Simulation summary

SevenNet-l3i5+D3(BJ) (machine-learned potential) run on RbGaH4 (F-43m), +0.5% biaxial strain parallel to (111) finished: volume = 17.0 A^3/atom
PBEsol run on BaPt2As (I-42d), uniaxial strain ∥ [110]: -1% finished: volume = 27.0 A^3/atom
OFR2 run on AuAgCu2 (P4/mmm) finished: volume = 14.2 A^3/atom
PBEsol run on Mg2PbGePAs3 (P1) finished: volume = 26.0 A^3/atom
GFN1-xTB (tight binding) run on zinc-blende SiGe (F-43m), -1% biaxial strain in the (110) plane finished: volume = 22.9 A^3/atom
HISS run on Hf2RuAl3 (R-3m) finished: volume = 16.6 A^3/atom
HSE06 run on SnSi (Amm2) finished: volume = 27.0 A^3/atom
HSE06 run on Ba2ZnGa (P4/mmm) finished: volume = 34.7 A^3/atom
r2SCAN run on KLaO2 (R3m) finished: volume = 18.8 A^3/atom [experiment: KLaO2 (R-3m): volume 18.49 Å³/atom (diffraction)]
r2SCAN+SOC run on ordered Sn0.5Ge0.5 (P-6m2), uniaxial strain ∥ [0001]: -0.75% finished: volume = 28.6 A^3/atom
LDA run on CaPdSiN (P4/nmm) finished: volume = 15.1 A^3/atom
TM run on CrZrWN3 (P3m1) finished: volume = 10.2 A^3/atom
SCAN run on TaW (Pmm2) finished: volume = 16.8 A^3/atom
LAK run on full-Heusler TiRu2Si finished: volume = 13.6 A^3/atom
rev-vdW-DF2 run on RuSi (Immm) finished: volume = 13.4 A^3/atom
r2SCAN run on Hf4AlC2As (P-6m2) finished: volume = 16.2 A^3/atom
rev-vdW-DF2 run on CaBiS2Br (C2/m) finished: volume = 27.0 A^3/atom
PBEsol run on Ca3Se2Te (P-3m1) finished: volume = 27.2 A^3/atom
r2SCAN-L run on GaBNP (P3m1), pressure: 6 GPa finished: volume = 11.5 A^3/atom
PBEsol run on CdHg3S3Se (R3m) finished: volume = 26.2 A^3/atom
PBEsol run on InGaPSb (Pmm2) finished: volume = 26.8 A^3/atom
HSEsol run on ordered W0.375Mo0.625 (C2) finished: volume = 15.3 A^3/atom
r2SCAN+SOC run on SrCuO2 (Cmcm), at 5 GPa finished: volume = 13.6 A^3/atom
PBEsol run on CaZn2Ge2 (Fmmm) (remark: doubtful: it relaxed to a cell whose proportions differ from the given one's by over 8%) finished: volume = 18.8 A^3/atom [experiment: CaZn2Ge2 (I4/mmm): volume 19.23 Å³/atom (diffraction)]
PET-OMAD-S+D3(BJ) (machine-learned potential) run on SnBrI3 (P21), pressure: 3 GPa finished: volume = 32.3 A^3/atom
PET-OMat-S (machine-learned potential) run on PtTe2 (P-3m1), uniaxial strain ∥ [11-20]: +0.5% finished: volume = 26.1 A^3/atom [experiment: unstrained PtTe2 (P-3m1): volume 24.43 Å³/atom (diffraction)]
PET-MAD-S 1.6 (machine-learned potential) run on La3Mg2Ga (P-3m1) finished: volume = 29.6 A^3/atom
PBEsol run on Ga2Al3As4Bi (R3m) finished: volume = 24.4 A^3/atom
PET-OMat-S+D3(BJ) (machine-learned potential) run on In3Ga2P3Sb2 (R3m), uniaxial strain ∥ [1-100]: +1% finished: volume = 26.8 A^3/atom
r2SCAN run on Ti3Cu2 (I4/mmm) finished: volume = 14.7 A^3/atom
PBEsol run on Nb2MoAu2 (I4/mmm) finished: volume = 16.7 A^3/atom
PBEsol run on WVSiGe3 (Amm2) finished: volume = 14.2 A^3/atom